- TiSiC₂ (space group P3m1), +0.5% uniaxial strain along [0001]: DFT (PBEsol) mean transverse strain -0.142 %
- GeSi3 (space group Imm2), +1.5% biaxial strain in the (010) plane: GFN1-xTB (tight binding) volume 23 Å³/atom
- ordered W₀.₅Mo₀.₅Se₁.₅Te₀.₅ (space group P3m1), -4.5% uniaxial strain along [1-100]: PBE+D3(BJ) volume 20 Å³/atom
- HfNb₂CN₂ (space group C2/m): DFT (PBE) (remark: doubtful: it includes the strain energy of another functional's geometry) energy relative to the Immm order -24.91 meV/atom
- Bi₂Te₂Se, two-dimensional (2D) nanosheet, +1.6% biaxial strain in its plane: r2SCAN+D3(BJ) hole mass (harmonic mean over directions) 0.574 m_e, energy relative to the unstrained cell 3.548 meV/atom, mean in-plane stress, positive in tension 1.253 N/m
- YSiGeNbS₈ (space group I4̄m2), -1% biaxial strain in the (001) plane: DFT (PBE) energy relative to the unstrained cell 1.719 meV/atom, mean in-plane stress, positive in tension -1.260 GPa
- CoNi₃Si₈ (space group C2/m), -1% uniaxial strain along [010]: GFN1-xTB (tight binding) energy relative to the unstrained cell 0.132 meV/atom, uniaxial stress, positive in tension -0.313 GPa
- ordered ZnZr₀.₅Ti₀.₅O₃ (space group R3): DFT (r2SCAN) calculated smallest direct gap 3.721 eV
- w-BN (space group P63mc), +1.5% uniaxial strain along [0001]: non-SCC DFTB (tight binding) volume 6 Å³/atom; vs lab value: unstrained BN (F-43m): volume 5.91 Å³/atom (diffraction)
- Mg₃H₄O₅ (space group P3̄m1): PBEsol+D3 energy of formation -2.1 eV/atom
- In2Ga2SbBi3 (space group Pm), -3.6% biaxial strain in the (001) plane, other dimensions held: MACE-MPA-0 (machine-learned potential) energy relative to the unstrained cell 13.84 meV/atom, mean in-plane stress, positive in tension -2.269 GPa
- Sc3Al2BN6 (space group Cm): PET-OMAD-S (machine-learned potential) lowest optical phonon at the zone centre (negative if imaginary) -481.4 cm⁻¹
- tantalum monophosphide (space group P6̄m2): DFT (PBE) volume 16 Å³/atom
- La₂Ge (space group P6₃/mmc): DFT (PBEsol) volume 27 Å³/atom
- rhombohedral perovskite GaLaO₃, -1.2% biaxial strain in the (0001) plane: PET-MAD-S 1.6+D3(BJ) (machine-learned potential) lowest optical phonon at the zone centre (negative if imaginary) -57.19 cm⁻¹
- Ba₂ZrSnO₆ (space group P4/mmm), at 3 GPa: CHGNet 0.3.0 (machine-learned potential) volume 15 Å³/atom